half-Heusler AsHfIr (F$\bar{4}$3m, cubic) was studied in DFT (PBEsol), where its V/N equals 18.7 A^3/atom. Within GFN1-xTB (tight binding), cubic Si (elemental silicon) (Ia$\bar{3}$, cubic) (uniaxially strained by +3% along [001]) is found to have a V/N of 20.5 A^3/atom. As measured, unstrained Si (Ia-3) has a volume of 18.26 Å³/atom (diffraction). Mg2GeO4 (Imma) (at 4 GPa) was studied in rigid-ion Morse (force field), where its V/N equals 10.3 A^3/atom. Experimentally, Mg2GeO4 (Fd-3m) at ambient pressure has a volume of 10.01 Å³/atom (diffraction). Within SevenNet-0 (machine-learned potential), tetragonal AlGa$_{2}$InP$_{4}$ (P$\bar{4}$m2, tetragonal) (biaxially strained by -0.5% in the (001) plane) is found to have a V/N of 22.0 A^3/atom. Within PET-OMat-S (machine-learned potential), trigonal Pb$_{2}$SSe$_{2}$Sn (P$\bar{3}$m1, trigonal) is found to have a V/N of 28.3 A^3/atom. SrRu2O6 (P-31m) was studied in r2SCAN meta-GGA, where its V/N equals 13.6 A^3/atom. Within HSE06 hybrid DFT, tetragonal TlPO$_{4}$ (thallic phosphate) (I$\bar{4}$, tetragonal) (remark: doubtful: it relaxed to a cell whose proportions differ from the given one's by over 8%) is found to have a V/N of 18.0 A^3/atom. In the lab, TlPO4 (Cmcm) shows a volume of 12.73 Å³/atom (diffraction). Within r2SCAN meta-GGA, orthorhombic Hf$_{3}$Si$_{4}$V (Pmmm, orthorhombic) is found to have a V/N of 16.3 A^3/atom. cubic Ba$_{4}$Pt (Pm$\bar{3}$m, cubic) was studied in HSE06 hybrid DFT, where its V/N equals 52.6 A^3/atom. tetragonal As$_{2}$BaZr$_{2}$ (I4/mmm, tetragonal) was studied in PET-MAD-S 1.6 (machine-learned potential), where its V/N equals 26.5 A^3/atom. Within WC, AuAl (P4/nmm) is found to have a V/N of 16.7 A^3/atom. zinc-blende InP (F-43m) (+1.6% uniaxial strain along [110]) was studied in Vashishta (force field), where its V/N equals 25.4 A^3/atom. As measured, unstrained InP (F-43m) has a volume of 25.41 Å³/atom (diffraction). Within DFT-LDA, CaHfIr (P4/nmm) is found to have a V/N of 23.0 A^3/atom. Within r2SCAN meta-GGA, In2S3 (Imm2) (+2% uniaxial strain along [100]) is found to have a V/N of 26.9 A^3/atom. In the lab, unstrained In2S3 (R-3c) shows a volume of 21.83 Å³/atom (diffraction). Zn2Hg2STe3 (R3m) was studied in Stillinger-Weber (force field), where its V/N equals 28.7 A^3/atom. MoRu2Cu (P4/mmm) was studied in r2SCAN+SOC, where its V/N equals 13.7 A^3/atom. Within r2SCAN+SOC, monoclinic Pb$_{3}$S$_{4}$Sn (C2/m, monoclinic) (biaxially strained by -0.75% in the (001) plane) is found to have a V/N of 25.7 A^3/atom. Within DFT (PBEsol), rhombohedral Bi$_{2}$CaO$_{6}$Sn (R3, rhombohedral) is found to have a V/N of 14.6 A^3/atom. Within M06-SX, zinc-blende BeS (F-43m) (+2% uniaxial strain along [001]) is found to have a V/N of 14.4 A^3/atom. trigonal C$_{3}$Ge$_{2}$Si$_{3}$ (P3m1, trigonal) was studied in AM05, where its V/N equals 12.8 A^3/atom. Within MACE-MPA-0 (machine-learned potential), tetragonal NbPt$_{2}$ (I4/mmm, tetragonal) is found to have a V/N of 16.7 A^3/atom. As measured, NbPt2 (Immm) has a volume of 15.60 Å³/atom (diffraction). Within BEEF-vdW, tetragonal GaSiTi$_{4}$ (I422, tetragonal) is found to have a V/N of 16.1 A^3/atom. FeSi (Pm-3m) (at 9 GPa) was studied in PET-OMAD-S (machine-learned potential), where its V/N equals 9.9 A^3/atom. Within PET-OMat-S (machine-learned potential), hexagonal GaSiTi$_{6}$ (P$\bar{6}$m2, hexagonal) is found to have a V/N of 16.0 A^3/atom. triclinic AlAu$_{2}$InS$_{2}$Se$_{2}$ (P1, triclinic) was studied in r2SCAN meta-GGA, where its V/N equals 24.6 A^3/atom. tetragonal CdHgS$_{2}$ (P$\bar{4}$m2, tetragonal) was studied in DFT (PBEsol), where its V/N equals 25.0 A^3/atom. Within r2SCAN+SOC, monoclinic InKS (P2$_{1}$/m, monoclinic) (biaxially strained by +1% in the (001) plane) is found to have a V/N of 30.9 A^3/atom. Mn4CN (Fdd2) was studied in HSE06 hybrid DFT (remark: doubtful), where its V/N equals 12.0 A^3/atom. Within GFN1-xTB (tight binding), tetragonal Al$_{4}$P$_{3}$Sb (I$\bar{4}$2m, tetragonal) is found to have a V/N of 22.0 A^3/atom. trigonal Co$_{2}$GeZn$_{2}$ (P$\bar{3}$m1, trigonal) (uniaxially strained by -0.8% along [11$\bar{2}$0]) was studied in DFT (PBEsol), where its V/N equals 13.1 A^3/atom. Within HSE06+D3(BJ), 2H-niobium(IV) selenide is found to have a V/N of 20.5 A^3/atom. Experiment gives it a volume of 21.44 Å³/atom (diffraction). Within MACE-MPA-0 (machine-learned potential), hexagonal AlGaNi$_{2}$ (P6$_{3}$/mmc, hexagonal) is found to have a V/N of 13.1 A^3/atom.